DFT results

Task: estimate the r2SCAN result for the La2SiAs (010) surface (Cmcm).
Answer: r2SCAN-calculated energy of nondissociative adsorption of H2 -0.14 eV

Q: What does r²SCAN+U give for β-iron sesquioxide?
A: The bulk modulus is 202 GPa.
Measurements on Fe2O3 (R-3c) find a bulk modulus of 231 GPa (powder, X-ray diffraction under hydrostatic compression below 30 kbar).

Task: estimate the the study of adsorption in HSE06+D4 (starting from r²SCAN's structures) result for the TiW3 (110) surface (Fm-3m).
Answer: E_ads(H) from HSE06+D4 -1.27 eV

Q: What does r2SCAN give for Ag17In9 (Cm)?
A: The calculated band gap E_g is 0.00 eV.

Task: estimate the HSE06 result for CsErCdTe3 (Cmcm) (remark: 4f levels left out).
Answer: calculated minimum direct band gap 2.27 eV

Q: What does HSE06 give for Na2CdSiO4 (I-42m)?
A: The calculated minimum direct band gap is 4.50 eV.

Q: What does r²SCAN+rVV10 give for the ZnAu2F8 (011) surface (P2_1/c)?
A: The surface energy per unit area is 0.40 J m⁻².

Task: estimate the r2SCAN result for Ca5Zn6 (Cmmm).
Answer: atomic volume 24.9 A^3/atom

Task: estimate the r2SCAN result for GdNbO4 (C2/c).
Answer: bulk modulus 144 GPa
In the lab, it shows a bulk modulus of 164 GPa (powder, high-pressure X-ray diffraction).

Task: estimate the HSE06 result for MgZr4O9 (C2/m).
Answer: calculated minimum direct band gap 5.37 eV and calculated band gap in the presence of spin-orbit coupling 5.31 eV

Q: What does r2SCAN give for GdCd2Sn (P4/mmm)?
A: The enthalpy of formation is -0.44 eV/atom.

Q: What does HSE06 give for Ag16Ga9B7Se32 (I-4) (NSP calculation)?
A: The enthalpy of formation is -0.39 eV/atom.

Task: estimate the r2SCAN result for the arsenic interstitial (As_i) in B-type dysprosium(III) oxide (remark: 4f moments left out).
Answer: relaxation volume Ω_rel of an interstitial arsenic atom 26.3 Å^3 and difference in total cell magnetic moment (with minus without one interstitial As atom) 1 μ_B

Task: estimate the r2SCAN result for ZrMoN2 (Pnma).
Answer: minimum anti-site pair energy 2.32 eV

Q: What does r2SCAN give for LiZr4N5 (I4/m)?
A: The r2SCAN full-QHA average linear CTE at room temperature is 7.8 ppm/K and the degree of cancellation of the positive thermal expansivity contribution by negative-γ phonon modes at room temperature (r2SCAN meta-GGA) is 0.00 %.

Q: What does r²SCAN+rVV10 give for the (001) surface of Ba2ZrSe2S2 (I4/mmm)?
A: The VBM depth below vacuum is 4.94 eV.